Simulation summary

Task: estimate the r²SCAN result for Sr2MnO3 [Immm].
Answer: bulk modulus 105 GPa

Q: What does r2SCAN+rVV10 give for Hf2S5 [Cmcm]?
A: The volume is 23.5 Å³/atom.

Task: estimate the r²SCAN result for Li4InO2 [Immm].
Answer: net magnetic moment 0.00 μB/atom

Q: What does r²SCAN give for TaMo4C [P4/mmm]?
A: The volume is 14.5 Å³/atom.

Q: What does HSE give for Ca6Pd5RhF24 [P-1]?
A: The calculated band gap is 2.67 eV.

Q: What does r²SCAN give for Ti3NbFe6Sb4 [Cmm2]?
A: The shear modulus is 76 GPa and the Young's modulus is 191 GPa.

Task: estimate the r²SCAN result for Ga2HfO5 [P2/m].
Answer: formation energy -2.69 eV/atom

Q: What does r2SCAN+DMFT at 600 K with a fixed double counting give for Co2Pd3Zn4 [P-3m1]?
A: The magnetic ions' share of the states at the poorer edge of the gap by DMFT, taken as 0 if there is no gap or a wide band sets it is 0.00 %.

Q: What does r²SCAN give for tripotassium hydrogen diselenate [C2/m]?
A: The formation energy is -1.37 eV/atom.

Q: What does r²SCAN give for FeCo5Al6As2 [Cm]?
A: The density is 5.59 g/cm³, the energy above competing phases is 202 meV/atom, the cohesive energy is 4.29 eV/atom and the states at Fermi level is 0.34 per eV per atom.

Task: estimate the r²SCAN result for ScGeNbO6 [P-31m].
Answer: net magnetic moment 0.00 μB/atom

Task: estimate the r2SCAN+U+rVV10 result for WOCl4 [I4].
Answer: bulk modulus 16 GPa

Task: estimate the r²SCAN result for the (11-1) surface plane of Pb2ScOsO6 [C2/m].
Answer: surface energy 0.92 J/m2

Q: What does r2SCAN+rVV10 give for Mg2Sc2Te5 [R3m]?
A: The volume is 30.1 Å³/atom.

Q: What does GGA-PBEsol give for Nb3MnC [Cmcm]?
A: The bulk modulus is 239 GPa.

Q: What does r²SCAN give for WNF [P-62m]?
A: The largest atomic moment is 0.41 μB, the magnetisation is 0.00 T, the size of the spin polarisation at Fermi level is 0.00 % and the lead of parallel spins over the best other order is -43 meV per magnetic atom.

Q: What does r²SCAN give for Li2MnScCrO5 [Cc]?
A: The shear modulus is 63 GPa and the Young's modulus is 162 GPa.

Task: estimate the r2SCAN+rVV10 result for Zn3Sb2As4 [P2_1].
Answer: net magnetic moment 0.00 μB/atom

Task: estimate the r2SCAN+U result for divanadium trioxide [Ibca].
Answer: calculated least direct gap 0.93 eV
In experiments on V2O3 (C2/c), the band gap is 0.6 eV (at an unstated temperature).

Task: estimate the r²SCAN result for Zn4BeO5 [P2_1].
Answer: net magnetic moment 0.00 μB/atom

Task: estimate the r²SCAN result for BaZnAl2S5 [P2_1].
Answer: calculated least direct gap 2.91 eV

Task: estimate the r²SCAN result for CoAl2Si [I4/mmm].
Answer: volume 13.5 Å³/atom

Task: estimate the diffusion Monte Carlo on cohesion (with LDA's fixed nodes) result for ScBePS [P3m1].
Answer: cohesive energy by diffusion Monte Carlo 4.67 eV per atom

Q: What does r²SCAN give for V7Tc7Ni3Al4B14 [Amm2]?
A: The volume is 9.9 Å³/atom.

Q: What does r2SCAN+rVV10 give for Sr2SnI3 [P-3m1]?
A: The bulk modulus is 16 GPa.

Q: What does r²SCAN give for orthorhombic MnNiSi?
A: The net magnetic moment is 1.02 μB/atom.
In the lab, it shows a saturation moment per atom of 0.773 μB (300 K, at 20 kOe).

Task: estimate the r²SCAN result for Mn3FeB16 [P2/m].
Answer: volume 7.2 Å³/atom

Q: What does r²SCAN give for ZnHfO3 [Pc]?
A: The volume is 11.4 Å³/atom.

Task: estimate the r²SCAN result for ZrGeO4 [I41/a].
Answer: shear modulus 98 GPa and Young's modulus 256 GPa

Q: What does r²SCAN give for Mn2AlC [R-3m]?
A: The bulk modulus is 166 GPa.

Q: What does r2SCAN+rVV10 give for AuSbO [P-1]?
A: The density is 9.70 g/cm³, the energy above competing phases is 96 meV/atom, the cohesive energy is 3.87 eV/atom and the states at Fermi level is 0.13 per eV per atom.

Q: What does r²SCAN give for SrCu3SbO5 [P-1]?
A: The net magnetic moment is 0.00 μB/atom.